Simulation summary

DFT-PBE predicts that Ga$_{5}$Sb$_{4}$Bi (space group R3m, no. 160) has an atomic volume of 30.7 Å^3/atom. DFT-PBE predicts that MnFeNi (space group Fmm2) has an atomic volume of 11.1 Å^3/atom. rev-vdW-DF2 gives Al$_{3}$B$_{5}$N$_{8}$ (space group Pmm2, no. 25) (at 2 gigapascals) an atomic volume of 10.2 Å^3/atom. DFT-r2SCAN predicts that Sn$_{3}$Pd$_{12}$Sb (space group Pmm2, no. 25) has an atomic volume of 16.1 Å^3/atom. MACE-MPA-0 (machine-learned potential) gives PtHgO$_{2}$ (space group R-3m, no. 166) an atomic volume of 15.5 Å^3/atom. DFT-PBEsol gives GeSi$_{3}$ (space group Cm, no. 8) (uniaxial strain ε = +1.5% along [100]) an atomic volume of 21.0 Å^3/atom. GFN1-xTB (tight binding) gives Al$_{2}$InP$_{2}$As (space group P3m1, no. 156) an atomic volume of 23.1 Å^3/atom. SevenNet-l3i5 (machine-learned potential) predicts that BiNaO$_{2}$ (space group R-3m, no. 166) has an atomic volume of 15.5 Å^3/atom. Experiment gives BiNaO2 (C2/c) a volume of 15.60 Å³/atom (diffraction). MACE-MPA-0 (machine-learned potential) gives AgAsS$_{2}$ (space group R-3m, no. 166) an atomic volume of 19.3 Å^3/atom. When AgAsS2 (R-3) is measured, the volume is 21.44 Å³/atom (diffraction). DFT-PBEsol gives orthorhombic PbBaO$_{3}$ (initial symmetry C2/m) an atomic volume of 15.8 Å^3/atom. In experiments on it, the volume is 15.44 Å³/atom (diffraction). PET-MAD-S 1.6 (machine-learned potential) predicts that CdBaF$_{4}$ (space group R-3m, no. 166) has an atomic volume of 16.2 Å^3/atom. DFT-PBE gives Ti$_{4}$LaPb$_{2}$NaO$_{12}$ (space group P-42m, no. 111) an atomic volume of 12.1 Å^3/atom. PET-OMAD-S (machine-learned potential) predicts that 4H-SiC (space group P63mc) has an atomic volume of 10.4 Å^3/atom. Experiment gives SiC (24-layer polytype, R3m) a volume of 10.37 Å³/atom (diffraction). MACE-MPA-0 (machine-learned potential) gives TaCrN$_{2}$ (space group R-3m, no. 166) an atomic volume of 9.5 Å^3/atom. MEAM (force field) predicts that Pt$_{3}$Fe (space group P4/mmm, no. 123) (uniaxial strain ε = +1.6% along [001]) has an atomic volume of 14.2 Å^3/atom. As measured, unstrained Pt3Fe (Pm-3m) has a volume of 14.42 Å³/atom (diffraction). DFT-PBE predicts that WO3 (space group Pm-3m) (-1% biaxial strain in the (001) plane) has an atomic volume of 13.8 Å^3/atom. In the lab, unstrained WO3 (P21/c) shows a volume of 13.24 Å³/atom (diffraction).